Computed values

tetragonal strontium zirconium trioxide (I4/mcm)
functional: DFT (PBE)
lowest optical phonon frequency at Γ (imaginary shown as negative): -88.08 cm-1
average high-frequency dielectric constant: 4.616
direction-averaged n(0): 2.148
birefringence (n_e − n_o): 0.031

cadmium dibromide, freestanding sheet, isotropic in-plane strain of -0.75%
functional: DFT (PBE)
conduction band minimum below the vacuum level: 4.00 eV

AlCd2 (I4/mmm)
functional: PBE+SOC
DOS near E_F (about ±0.2 eV): 0.307 states/eV per atom
mean magnitude of the group velocity on the Fermi surface: 12.28 10⁵ m/s

nickelous oxide (R-3m)
functional: PBE+U
largest local magnetic moment (spin contribution): 1.707 Bohr magnetons
measured: ordered moment 2 μB (rhombohedral, for Ni, neutron diffraction)

LaPt2Zn (P6_3/mmc)
functional: DFT (PBEsol)
enthalpy of formation: -0.91 eV per atom

GaAlO3 (Cm), -0.5% biaxial strain in the (001) plane
functional: PBE+D3(BJ)
electron band mass: 0.31 m_e

SnSi3Ge4 (P-43m)
functional: PET-OMat-S (machine-learned potential)
bulk modulus B_0: 63 GPa

TaVO5 (P2/m), at 15 GPa
functional: DFT (PBEsol)
volume: 11.1 Å³/atom
measured: TaVO5 (Pnma) at ambient pressure: volume 16.19 Å³/atom (diffraction)

bismuth(III) chloride (Pm-3m), +2% biaxial (001) strain at constant perpendicular cell length
functional: DFT-LDA
calculated E_g (direct): 1.069 eV

Ba2BiTaO6 (Pmm2)
functional: LAK
calculated energy gap: 2.19 eV
measured: Ba2BiTaO6 (R-3): band gap 3.2 eV (film, 40 nm, optical absorption)

zinc-blende ScN (F-43m)
functional: DFT (PBE)
volume: 14.6 Å³/atom
measured: ScN (Fm-3m): volume 11.46 Å³/atom (diffraction)

PtGeSeTe (R3m)
functional: DFT (PBE)
enthalpy of formation: -0.07 eV per atom

Ta5NbN6 (P-6), +1.2% axial strain in the [11-20] direction
functional: PET-OMAD-S (machine-learned potential)
volume: 11.3 Å³/atom

germanium(II) selenide, freestanding sheet
functional: DFT (PBEsol)
ionization potential (IP): 4.30 eV

GeHf2O6 (C222), (100) in-plane biaxial strain of +1.5%
functional: DFT (PBEsol)
calculated E_g (direct): 4.496 eV

C15 HfMo2
functional: DFT (PBEsol)
enthalpy of formation: -0.17 eV per atom
measured: formation enthalpy -19.2 kJ/mol (powder, high-temperature direct synthesis calorimetry)